First-principles data

With r2SCAN, we obtain for Ta2AsPO10 (P-4m2) a volume per atom of 12.3 A^3/atom.
With BEEF-vdW, we obtain for Bi2GaInS2 (Cm) an E_form of -0.37 eV per atom.
With r2SCAN, we obtain for ordered Ga0.5Al0.5P (C2/m) (1 GPa) a volume per atom of 20.5 A^3/atom.
Calculations on TaCrSrBaO6 (F-43m) (8 GPa) with AM05 (remark: not the ground state) yield a calculated energy gap of 0.58 eV.
With vdW-DF-C09, we obtain for LaCu2InO4 (P-3m1) a lowest optical-branch frequency at the BZ center (negative for an imaginary mode) of 32.65 cm-1.
Calculations on ZnPt2Zr (P4/mmm) with SevenNet-0 (machine-learned potential) (remark: without LO-TO splitting) yield a highest optical phonon frequency at Γ of 173 cm-1.
Calculations on Na2KPOS3 (Cm) ((001)-plane biaxial strain: +1.5%) with r2SCAN (remark: without LO-TO splitting) yield a highest optical phonon frequency at Γ of 1024 cm-1.
In the lab, PdErSb (F-43m) shows a band gap of 0.28 eV (polycrystal, Arrhenius slope of high-temperature resistivity). Calculations on MgAgAs-type PdErSb with HSE06 (remark: doubtful) yield a calculated energy gap of 0.26 eV.